With GGA-PBEsol, we obtain for a neutral In-on-Ga antisite (site 1 of 2) in InGa3Al2N6 (P2) (24-atom cell) (remark: doubtful: it relaxed to a cell whose proportions differ from the given one's by over 8%) a calculated largest energy gap near the Fermi level of 1.633 eV and a calculated HOMO-LUMO energy gap ΔEHL of 1.633 eV.

Calculations on a neutral Ca interstitial in CaAg8Zn4 (C2/m) (26-atom cell) with DFT-LDA yield an electronic density of states near the Fermi level (within about 0.4 eV) of 0.327 states/eV per atom.

With PET-OMat-S (machine-learned potential), we obtain for ZnMg4Se5 (R3m) a bulk modulus of 46 GPa.

With WC, we obtain for a (100)-oriented surface of RhCs4O4 (I4/m) (4.3 Å film) (remark: not the ground state) an electron affinity χ of 0.7 eV.

Calculations on cadmium substituting for germanium (Cd(Ge)) in Ge2As2Te5 (P-3m1) (1 in 8) with r²SCAN+rVV10 yield a calculated largest energy gap near the Fermi level of 0.485 eV and a calculated HOMO-LUMO energy gap ΔEHL of 0.485 eV.

Calculations on a (101)-oriented surface of InCu2Sc2 (P4/mbm) (12.3 Å film) with r²SCAN yield a mean distance to the closest neighbouring atom of 2.606 Å, an extent of the slab's atomic coordinates along the surface normal of 11.57 Å and a shortest nearest-neighbor distance of 2.427 Å.

Calculations on cadmium substituting for titanium (Cd(Ti)) in VTiMnSe4 (P1) (1 in 4) with r²SCAN yield a net spin magnetisation per cell of 0.006 μB and a maximum local spin moment of 4.418 μB.

With optB88-vdW, we obtain for Co2Y2Mg3 (P2/m) an electronic density of states near the Fermi level (within about 0.4 eV) of 0.865 states/eV per atom.

With N12, we obtain for a neutral strontium vacancy (V(Sr)) in SrBaSi (F-43m) (24-atom cell) a net spin magnetisation per cell of 2 μB and a maximum local spin moment of 0.119 μB.

Calculations on a (110)-oriented surface of In4Rh5Zr (P4/mmm) (9.2 Å film) with r²SCAN yield an electronic density of states near the Fermi level (within about 0.2 eV) of 0.432 states/eV per atom.

With HISS, we obtain for a neutral chromium-on-aluminum antisite defect (Cr(Al)) in AlCrZnS4 (Imma) (28-atom cell) a calculated largest energy gap near the Fermi level of 2.608 eV, a calculated HOMO-LUMO energy gap ΔEHL of 2.608 eV, a net spin magnetisation per cell of 15 μB and a maximum local spin moment of 2.994 μB.

With r²SCAN+rVV10, we obtain for a (10-10)-oriented surface of Zn3Cu2Ni (P-3m1) (10.6 Å film) a surface formation energy of 1.9 J/m^2.

Calculations on a (110)-oriented surface of NiRh3 (Pmmm) (6.5 Å film) with HSE yield a calculated energy gap of 0.0 eV.

Calculations on strontium selenite (P2_1/m) with HSE yield a mean atomic volume of 16 Å³ per atom. Experiment gives it a volume of 15.29 Å³/atom (295 K, diffraction).

Calculations on V3S4 (P63/m) with SCAN+rVV10 yield an electronic density of states near the Fermi level (within about 0.4 eV) of 0.497 states/eV per atom.

Calculations on a (100) film of IrSn4 (about 13 Å thick, with Pb for the outermost Sn) with GGA-PBEsol yield a mean distance to the closest neighbouring atom of 2.690 Å, an out-of-plane distance between the outermost atoms of 12.01 Å and a shortest interatomic distance between a substituted site and the remainder of the film of 2.684 Å.